## Li2PtSb [F-43m]
GGA-PBEsol results
net magnetization: 0.00 μ_B/atom

## Sm2B3C2 [Cmmm]
r²SCAN results
heat of formation: -0.55 eV per atom

## Cu4Zn3Ga [Im-3m]
r²SCAN results
net magnetization: 0.00 μ_B/atom

## indium(II) sulfide [Pnnm]
r2SCAN, of the electrons alone, at long wavelengths results
refractive index: 2.800
Δn: 0.466

## KLiCd2As2 [P-3m1]
r²SCAN results
theoretical minimum vertical gap between the valence and conduction bands: 0.32 eV

## TlMnSe2 [I-4m2]
r²SCAN results
current spin polarization: 100 %
smallest unscreened plasma frequency for any polarisation direction: 2.19 eV
largest principal plasma frequency: 3.00 eV
ρ0λ: 28.4 10⁻¹⁶ Ω m²
ρλ along the best axis: 24.4 10⁻¹⁶ Ω m²
resistivity–mean free path product along the least favorable axis: 42.1 10⁻¹⁶ Ω m²

## Rh3ZnAl2 [P4/mmm]
r²SCAN results
mean atomic volume: 13.2 Å³ per atom

## LuTc4P2 [Cmmm]
phonons alone in PBEsol, at 300 K results
electron mean free path at room temperature: 8.2 nm

## NaBaBi [Pnma]
HSE06+D3 results
net magnetization: 0.00 μ_B/atom

## Cs4Au7Sn2 [R-3m]
r²SCAN results
r2SCAN superconducting coherence length in the clean limit: 1434 nm
λL (clean limit, r2SCAN): 102 nm
λep⟨(ħω)²⟩ with the r²SCAN functional: 32 meV²
ω_log (r2SCAN): 6.6 meV

## lanthanum oxide iodide [P4/nmm]
r2SCAN+rVV10 results
theoretical bandgap energy: 3.73 eV
measured: band gap 4.82 eV (powder, diffuse reflectance)

## Zn2As2O7 [C2/m]
HSE results
theoretical minimum vertical gap between the valence and conduction bands: 4.66 eV
mass per unit volume: 4.94 g/cm³
formation energy with respect to competing phases: 17 meV atom⁻¹

## PtGe2O6 [P4_2/mnm]
r²SCAN results
mean atomic volume: 9.8 Å³ per atom

## potassium lead chloride [P2_1/c]
HSE results
theoretical minimum vertical gap between the valence and conduction bands: 4.73 eV
measured: band gap 4.79 eV (monoclinic)

## rock-salt yttrium monoarsenide
r²SCAN results
net magnetization: 0.00 μ_B/atom

## Sr3W2O9 [C2/c]
r²SCAN results
net magnetization: 0.00 μ_B/atom

## KSr3PaO6 [R-3c]
r²SCAN results
net magnetization: 0.00 μ_B/atom

## Pb3ZrO6 [R3]
HSE results
theoretical minimum vertical gap between the valence and conduction bands: 3.02 eV
theoretical band gap with SOC: 2.98 eV

## 3R-ZrCl2 [R3m], temperature: 600, carriers: holes, doping: 20
r²SCAN results
μh (AMSET, 600 K, second-best axis): 156 cm²/Vs
polar optical phonon scattering rate of holes in the pure crystal at 600 K: 19.2 per ps
mobility with 10²⁰ holes per cm³ at 600 K by AMSET: 36 cm²/(V s)
conductivity with 10²⁰ holes per cm³ at 600 K by AMSET: 582 S/cm
p-type zT_max at 600 K for an assumed κ_lat: 1.94
DP constant for holes: 0.7 eV

## K7Li4Ca4Au4 [I4/mmm]
r²SCAN results
heat of formation: -0.35 eV per atom

## YRhH [P4/mmm]
r²SCAN results
phonon-limited resistivity at room temperature along the most conductive direction (r2SCAN): 6.07 μΩ·cm
ratio of the largest to the smallest principal resistivity calculated with r2SCAN: 2.1
r2SCAN electron-phonon resistivity at 77 K in the Ziman approximation: 1.80 μΩ·cm
r2SCAN phonon-limited TCR at room temperature: 0.391 % per K
electron momentum relaxation time at room temperature (Drude model): 16.2 fs
r2SCAN plasma frequency: 5.68 eV

## Nd3Bi7 [Cmmm]
PBEsol, at 300 K with vibrations results
mean atomic volume at room temperature from the PBEsol functional with lattice vibrations: 30.23 Å³ per atom

## NpCl4 [I41/amd]
DFT-LDA results
TDDFT absorption depth at 30.4 nm: 48.9 nm
TDDFT absorption depth at 58.4 nm: 9.1 nm
R(30.4 nm) from TDDFT: 0.59 %
R(58.4 nm) from TDDFT: 10.5 %
α⁻¹(30.4 nm)/α⁻¹(58.4 nm): 5.4

## Zn4In3N5F2 [I-4m2]
HSE results
theoretical bandgap energy: 1.43 eV